{"compound": "MgCdSn₂O₆", "space_group": "R3", "system": "+2% isotropic strain within the (0001) plane", "method": "SevenNet-l3i5 (machine-learned potential)", "strain energy [meV/atom]": 9.519, "direction-averaged in-plane stress σip (positive for tension) [GPa]": 5.927}
{"compound": "ottemannite Sn₂S₃", "system": "+1% isotropic strain within the (010) plane", "method": "rVV10", "longest Sn bond length in the first coordination shell [Å]": 3.411, "(010) out-of-plane strain [%]": -0.504}
{"compound": "Mo4Se7Te", "space_group": "Cm", "method": "optB88-vdW", "formation energy per atom [eV atom⁻¹]": -0.51}
{"compound": "CdZn₉", "space_group": "Amm2", "method": "r²SCAN", "longest Cd bond length in the first coordination shell [Å]": 2.982}
{"compound": "W₂SeTe₃", "space_group": "P3m1", "system": "2 GPa", "method": "PBE0", "calculated band gap Eg [eV]": 1.52}
{"compound": "TiVO₄", "space_group": "P4̄2₁m", "system": "-1.5% isotropic strain within the (100) plane", "method": "PBEsol", "calculated band gap Eg [eV]": 0.00}
{"compound": "TiWAl", "space_group": "Fmm2", "system": "-2.4% uniaxial deformation along [010]", "method": "PBE", "density of states within about 0.2 eV of the Fermi energy [states/eV per atom]": 0.853, "strain energy [meV/atom]": 7.140, "σ (uniaxial, tension positive) [GPa]": -5.745}
{"compound": "YIn₂BN₄", "space_group": "I4/mmm", "method": "PBE", "volume [Å^3/atom]": 12.7}
{"compound": "RuCo₂NiSi₈", "space_group": "P2/m", "system": "-1.2% isotropic strain within the (100) plane", "method": "GFN1-xTB (tight binding)", "strain energy [meV/atom]": 1.729, "direction-averaged in-plane stress σip (positive for tension) [GPa]": -1.351}
{"compound": "CaMg₂Bi₂", "space_group": "P3̄m1", "system": "+1.5% uniaxial deformation along [0001]", "method": "r²SCAN", "lowest zone-centre optic mode frequency (negative when imaginary) [cm^-1]": 57.84}
{"compound": "tetragonal PbO", "method": "optB88-vdW", "volume [Å^3/atom]": 22.1, "observed": "volume 19.63 Å³/atom (78 K, diffraction)"}
{"compound": "TiCo", "space_group": "P6̄m2", "method": "optB88-vdW", "density of states within about 0.2 eV of the Fermi energy [states/eV per atom]": 1.333, "⟨vF⟩ [10⁵ m/s]": 2.241}
{"compound": "CoFeB", "space_group": "Ima2", "method": "PBE", "density of states within about 0.2 eV of the Fermi energy [states/eV per atom]": 0.709, "spin polarization around the Fermi energy [%]": -22.27, "maximum local spin moment [μ_B]": 1.957}
{"compound": "B₁₂GeC₂", "space_group": "Cm", "system": "-2.4% uniaxial deformation along [001]", "method": "HSE06@PBE", "calculated Eg (direct) [eV]": 3.614}
{"compound": "Li₄NiHg₂Sn", "space_group": "R3m", "system": "-0.8% uniaxial deformation along [0001]", "method": "r²SCAN", "volume [Å^3/atom]": 16.3}
{"compound": "NiFe", "space_group": "R-3m", "method": "MEAM (force field)", "volume [Å^3/atom]": 11.5, "observed": "NiFe (P4/mmm): volume 11.49 Å³/atom (diffraction)"}
{"compound": "ZrSi3", "space_group": "I4/mmm", "method": "PET-MAD-S 1.6 (machine-learned potential)", "remark": "without LO-TO splitting", "maximum zone-center phonon frequency (no LO-TO splitting) [cm^-1]": 341}
{"compound": "ZrNi₄Zn", "space_group": "F4̄3m", "system": "+0.8% isotropic strain within the (110) plane", "method": "PET-OMat-S (machine-learned potential)", "strain energy [meV/atom]": 1.495, "direction-averaged in-plane stress σip (positive for tension) [GPa]": 2.285}
{"compound": "AgYSe₂", "space_group": "P3m1", "method": "r²SCAN", "hole conductivity effective mass (directional harmonic mean) [m_e]": 0.523}
{"compound": "CrMoN₂", "space_group": "P3̄m1", "system": "using the NbMoN₂ cell parameters", "method": "PW91", "magnetization M [Bohr magnetons per atom]": 0.33}
{"compound": "mohite (Cu₂SnS₃)", "system": "+2% (001) biaxial strain, out-of-plane dimension fixed", "method": "PBEsol", "average distance from each atom to its closest neighbor [Å]": 2.330, "min. Cu–1NN distance [Å]": 2.301, "longest Cu bond length in the first coordination shell [Å]": 2.338}
{"compound": "bcc Sb", "method": "MS2", "volume [Å^3/atom]": 25.5, "observed": "Sb (R-3m): volume 30.20 Å³/atom (diffraction)"}
{"compound": "2H-WSSe", "system": "[11̄00]–[112̄0] shear strain: +4.5%", "method": "GFN1-xTB (tight binding)", "remark": "without LO-TO splitting", "maximum zone-center phonon frequency (no LO-TO splitting) [cm^-1]": 420, "observed": "WSSe (P3m1): highest zone-centre phonon 422 cm⁻¹ (film, 1 layer, 10 K, Raman)"}
{"compound": "Hf₃Zr₂S₅Te₅", "space_group": "P3m1", "method": "LDA", "calculated band gap Eg [eV]": 0.00}